hexagonal YIr5 (#191) | DFT-r2SCAN | calculated bandgap energy: 0.00 eV
monoclinic ICl (#14) | DFT-HSE06 | calculated bandgap energy: 2.69 eV
orthorhombic SrLa2O4 (#62) | DD-r²SCANH with spin-orbit coupling | calculated bandgap energy: 5.60 eV
tetragonal Na3VO4 (#121) | DFT-HSE06 | calculated bandgap energy: 5.22 eV
TaRu3C (Pm-3m) | DFT-PBEsol | calculated bandgap energy: 0.00 eV
trigonal Y2O2(CN2) (#164) | r²SCAN+rVV10 | calculated bandgap energy: 4.26 eV
monoclinic CaNbO2N (#9) | DFT-HSE06 | calculated bandgap energy: 3.20 eV [lab value: CaNbO2N (perovskite, Pnma): band gap = 2.0 eV]
orthorhombic KAuS (#63) | DFT-HSE06 | calculated bandgap energy: 3.04 eV
RaBaSi (Pnma) | DFT-HSE06 | calculated bandgap energy: 0.42 eV
Al4P2S3 (Cmc21) | DFT-HSE06 | calculated bandgap energy: 3.05 eV
β-PbO (Pbcm) | rev-vdW-DF2 | calculated bandgap energy: 2.04 eV [lab value: band gap = 2.7 eV (at an unstated temperature)]
orthorhombic ZnGa2SnP4 (#25) | DFT-HSE06 | calculated bandgap energy: 1.56 eV